LaRhPdSbAs in P4/nmm by DFT-r2SCAN -> mean atomic volume 20.7 Å3/atom
NaScS2 in R-3m, -1.5% uniaxial strain along [11-20] by optPBE-vdW -> mean atomic volume 20.2 Å3/atom
Ag3PS4 in No. 31, -3.6% [010] uniaxial strain by DFT-r2SCAN -> mean atomic volume 21.4 Å3/atom; vs expt.: unstrained Ag3PS4 (Pmn21): volume = 21.32 Å³/atom (diffraction)
orthorhombic Bi2Se3 in Pnma, -0.75% biaxial strain in the (001) plane by DFT-PBEsol -> mean atomic volume 27.2 Å3/atom; vs expt.: unstrained Bi2Se3 (Pnma): volume = 28.11 Å³/atom (diffraction)
LiAl2 in No. 225 by PET-OMat-S (machine-learned potential) -> mean atomic volume 17.6 Å3/atom
HgCd3Se2Te2 in R3m, -3% biaxial strain in the (10-10) plane by Stillinger-Weber (force field) -> mean atomic volume 29.6 Å3/atom
PbZnSe2 in No. 26 by MACE-MPA-0 (machine-learned potential) -> mean atomic volume 31.0 Å3/atom
Rb3SiTe3 in No. 12 by DFT-r2SCAN -> mean atomic volume 41.7 Å3/atom
Cu4SnGeTe6 in No. 8, -0.5% [010] uniaxial strain by PET-OMat-S (machine-learned potential) -> mean atomic volume 28.4 Å3/atom
TiCo2NiSi5 in No. 156 by DFT-r2SCAN -> mean atomic volume 13.2 Å3/atom
C6H16Cu2N2O12 in No. 2, at 1.5 gigapascals by MACE-MPA-0+D3(BJ) (machine-learned potential) -> mean atomic volume 8.9 Å3/atom; vs expt.: C6H16Cu2N2O12 (P-1) at ambient pressure: volume = 9.22 Å³/atom (293 K, diffraction)
Ru5Pt4 in I4/mmm, +3% uniaxial strain along [110] by DFT-PBEsol -> mean atomic volume 14.2 Å3/atom
β-FeSi2, at 4 gigapascals by DFT-PBEsol -> mean atomic volume 11.9 Å3/atom; vs expt.: FeSi2 (Cmce) at ambient pressure: volume = 12.54 Å³/atom (diffraction)
SrNbNO2 in P4/mmm by vdW-DF -> mean atomic volume 13.9 Å3/atom
Ti4N3SO in No. 8, (001) in-plane biaxial strain of +0.8% by DFT-PBEsol -> mean atomic volume 11.6 Å3/atom
PtNiAg2Al6 in No. 38 by DFT-r2SCAN -> mean atomic volume 15.0 Å3/atom
Si3C2Ge in Cm, +0.75% biaxial strain in the (001) plane by DFT (LDA) -> mean atomic volume 13.0 Å3/atom
TiV3Si2C6 in No. 156 by DFT-PBEsol -> mean atomic volume 11.2 Å3/atom
NbTi2S2Se4 in No. 156 by r2SCAN+D3(BJ) -> mean atomic volume 21.6 Å3/atom
CoNi7 in No. 187 by DFT-r2SCAN -> mean atomic volume 10.6 Å3/atom
Ni2AuAl in P4/mmm by DFT-r2SCAN -> mean atomic volume 12.8 Å3/atom
ReWCr10 in P-1, +3% biaxial strain in the (001) plane by DFT-r2SCAN -> mean atomic volume 12.5 Å3/atom
Ag3HgSe2 in R32 by SevenNet-l3i5 (machine-learned potential) (remark: doubtful: it relaxed to a cell whose proportions differ from the given one's by over 8%) -> mean atomic volume 23.4 Å3/atom
BaVH6 in No. 148 by DFT-PBEsol -> mean atomic volume 10.9 Å3/atom
K4Cd4As2BiSb in No. 107, (110) in-plane biaxial strain of -3.6% by DFT-r2SCAN -> mean atomic volume 28.7 Å3/atom
TiPt3S3Te4Se in Cm, +2.4% biaxial strain in the (100) plane by rev-vdW-DF2 -> mean atomic volume 23.0 Å3/atom
Cu3In2Sb in No. 123 by AM05 -> mean atomic volume 17.3 Å3/atom
C10H14O4Pt in No. 2, (001) in-plane biaxial strain of +1% by r2SCAN+rVV10 -> mean atomic volume 9.1 Å3/atom; vs expt.: unstrained C10H14O4Pt (P-1): volume = 9.54 Å³/atom (200 K, diffraction)
BAl2N2As in No. 156 by DFT-PBEsol -> mean atomic volume 11.7 Å3/atom
cubic NaTaO3 by DFT (LDA) -> mean atomic volume 12.1 Å3/atom; vs expt.: volume = 12.15 Å³/atom (diffraction)
KLaNb2O6 in No. 12 by DFT-PBEsol -> mean atomic volume 17.7 Å3/atom
cubic KNbO3 by SCAN -> mean atomic volume 12.7 Å3/atom; vs expt.: KNbO3 (P4mm): volume = 12.98 Å³/atom (diffraction)